| compound | symmetry | case | expt. | functional | remark | result |
|---|---|---|---|---|---|---|
| W2TeO9 | Cmmm | - | - | PBEsol | - | volume 14.9 Å³ per atom |
| ZrHf3Si4 | Cmc21 | Cmc21 order with 40% unlike pairs | - | PBEsol | - | volume 16.8 Å³ per atom |
| PbSiGe2 | P-4m2 | - | - | PET-OMat-S (machine-learned potential) | without LO-TO splitting | highest zone-center phonon frequency 332 cm⁻¹ |
| ReSnSe4 | P2/m | - | - | LDA (VWN) | - | density of states within about 0.2 eV of the Fermi level 0.829 states/eV per atom; largest spin moment on one atom 0.002 μB |
| Sc4Se3Te3 | P2/m | - | - | LDA | - | formation energy -1.48 eV per atom |
| WGeSi | Ibam | -2.4% uniaxial strain along [010] | - | PBEsol | - | density of states within about 0.4 eV of the Fermi level 0.206 states/eV per atom; energy relative to the unstrained cell 11.65 meV/atom; uniaxial stress, positive in tension -11.07 GPa |
| Zn2CdMg3Te6 | P3m1 | - | - | PBE0@PBE | - | calculated band gap 2.65 eV |
| Co3Pd | Pm-3m | - | - | PET-OMat-S (machine-learned potential) | without LO-TO splitting | highest zone-center phonon frequency 236 cm⁻¹ |
| wurtzite CdTe | P6_3mc | - | CdTe (F-43m): bulk modulus 42.9 GPa | PBEsol+D3(BJ) | - | bulk modulus 46 GPa |
| ZrPbS2F2 | P4mm | - | - | SevenNet-0 (machine-learned potential) | - | lowest optical phonon at the zone centre (negative if imaginary) 31.81 cm⁻¹ |
| In2SeS | P6_3mc | - | - | PET-MAD-S 1.6+D3(BJ) (machine-learned potential) | - | formation energy -0.71 eV per atom |
| AlYSi | Cmcm | - | volume 19.57 Å³/atom (diffraction) | PBEsol | - | volume 19.2 Å³ per atom |
| Ba2BiTaO6 | R-3 | -3% biaxial strain in the (10-10) plane | Ba2BiTaO6 (R-3): band gap 3.2 eV (film, 40 nm, optical absorption) | PBEsol | - | calculated band gap 2.00 eV |
| Zr3Hf2N5 | R-3m | +1% uniaxial strain along [010] | - | r2SCAN | - | density of states within about 0.2 eV of the Fermi level 0.312 states/eV per atom; energy relative to the unstrained cell 1.400 meV/atom; uniaxial stress, positive in tension 3.831 GPa |
| Al6Cu2Ir | P2/m | at 16 GPa | - | r2SCAN | - | density of states within about 0.2 eV of the Fermi level 0.279 states/eV per atom |
| AgCuAs2S2 | Pmn21 | -1% biaxial strain in the (010) plane | - | PBE | - | lattice constant a 3.854 Å; lattice constant b 11.98 Å; lattice constant c 5.648 Å; density 4.906 g/cm³; mean distance to the nearest neighbour 2.325 Å; shortest distance from Cu to its first shell of neighbours 2.321 Å |